| Compound | Symmetry | System | Theory | Remark | Result | observed |
|---|---|---|---|---|---|---|
| monoclinic InGa₅P₃SbAs₂ | Pm | - | HSE06@PBE | - | calculated bandgap energy 1.02 eV | - |
| Mg7ZnO8 | C2/m | neutral O interstitial, 32-atom cell | DFT (PBE) | - | largest atomic shift in the host crystal 0.648 angstrom | - |
| monoclinic rubidium fluorosulfite (RbSO₂F) | P2₁/m | (001) facet, slab thickness = 13.6 Å | PBE+D3(BJ) | - | valence band maximum below the vacuum level 6.28 eV | - |
| monoclinic Pt₈Ge₃Si₅ | Pm | neutral N interstitial, 32-atom simulation cell | DFT (PBE) | - | mean density of states in a window of roughly ±0.4 eV centred on EF 0.272 states/eV per atom | - |
| orthorhombic Ge₂SiC | Pmn2₁ | - | DFT-LDA | doubtful: it includes the strain energy of another functional's geometry | formation energy from the elements 0.26 eV atom⁻¹ | - |
| orthorhombic Ga₂In₂As₃Sb | Pmm2 | - | PET-OMAD-S (machine-learned potential) | - | V/N 26.8 Å^3/atom | - |
| monoclinic SnGeS₂Se₂ | C2/m | 2D form, layer count 1 | DFT-LDA | - | calculated bandgap energy 0.22 eV | - |
| graphite (carbon) | P6₃/mmc | 2D form, 5-layer stack | DFT (PBEsol) | doubtful | vacuum work function 4.38 eV | C (graphene, P63/mmc): work function = 4.31 eV (monolayer, film, 300 K, scanning Kelvin probe microscopy with gold-calibrated tip) |
| silicon(IV) oxide (SiO₂) | - | (110)-oriented film, ca. 12 Å thick | DFT-LDA | - | a-axis length 4.961 angstrom; lattice parameter b 12.31 angstrom; mean nearest-neighbor separation 1.590 angstrom; thickness t measured between outermost atomic centres 11.04 angstrom | - |
| Si5C4Ge | Cm | N substituting for C (site 4 of 4), 12.5% N | DFT-LDA | - | mean density of states in a window of roughly ±0.4 eV centred on EF 0.135 states/eV per atom | - |
| monoclinic Si₄Ge₃C | Pm | - | GFN1-xTB (tight binding) | - | mean density of states in a window of roughly ±0.4 eV centred on EF 0.105 states/eV per atom | - |
| Al₂SeS | - | As incorporated on the S sublattice in a sheet, substituted fraction x = 1/8 | HSE06@PBE | - | calculated largest Eg near the Fermi energy 1.352 eV; calculated HOMO-LUMO energy gap ΔEHL 0.991 eV; total spin moment ms of the cell 1 μB; largest local magnetic moment (spin contribution) 0.194 μB | - |
| Al3Zn | Pm-3m | (111) surface, 9.3 Å film | DFT (PBEsol) | - | calculated bandgap energy 0.00 eV | - |
| Sn2SeS3 | R-3m | - | PET-OMAD-S (machine-learned potential) | - | formation energy from the elements -0.41 eV atom⁻¹ | - |
| L10 CuNi | P4/mmm | - | r2SCAN meta-GGA | - | V/N 10.8 Å^3/atom | - |
| In2PSb | - | (11-20) film, about 9 Å thick ({110} on the underlying cubic axes), with Bi for the outermost Sb | DFT (PBEsol) | - | electron affinity χ 3.74 eV | - |
| B20 nickel monosilicide (001) surface | P2₁3 | slab thickness = 4.5 Å | DFT (PBE) | - | vacuum work function 4.63 eV | NiSi (Pnma): work function = 4.82 eV |
| orthorhombic WMoS₄ | Pmma | 2D form, layer count 1 | rVV10 | doubtful: it includes the strain energy of another functional's geometry | formation energy from the elements -0.84 eV atom⁻¹ | - |
| orthorhombic GeSnO₄ (100) surface | Cmmm | slab thickness = 13.1 Å | HSE06@PBE | - | valence band maximum below the vacuum level 9.33 eV | - |
| CsCl-type CoFe (110) surface | - | slab thickness = 7.9 Å | DFT (PBE) | - | vacuum work function 4.87 eV | - |
| marcasite-type OsP2 | Pnnm | (010) surface, 17.7 Å film | revTPSS | - | calculated bandgap energy 0.62 eV | bulk OsP2 (C18, Pnnm): band gap = 1.2 eV |
| monoclinic zirconium trialuminide (ZrAl₃) | C2/m | Ti incorporated on the Zr sublattice, substituted fraction x = 1/8 | SevenNet-0 (machine-learned potential) | - | substitution energy 0.26 eV | - |
| MoW3S8 | R3m | sheet, 1 layer | DFT-LDA | - | calculated bandgap energy 1.76 eV | Mo0.25W0.75S2 (R3m): band gap = 2.27 eV (nanostructure, 1 layer, 295 K, scanning tunnelling spectroscopy) |
| monoclinic PbGe₃STe₂Se | Pm | - | DFT (PBE) | - | calculated bandgap energy 0.31 eV | - |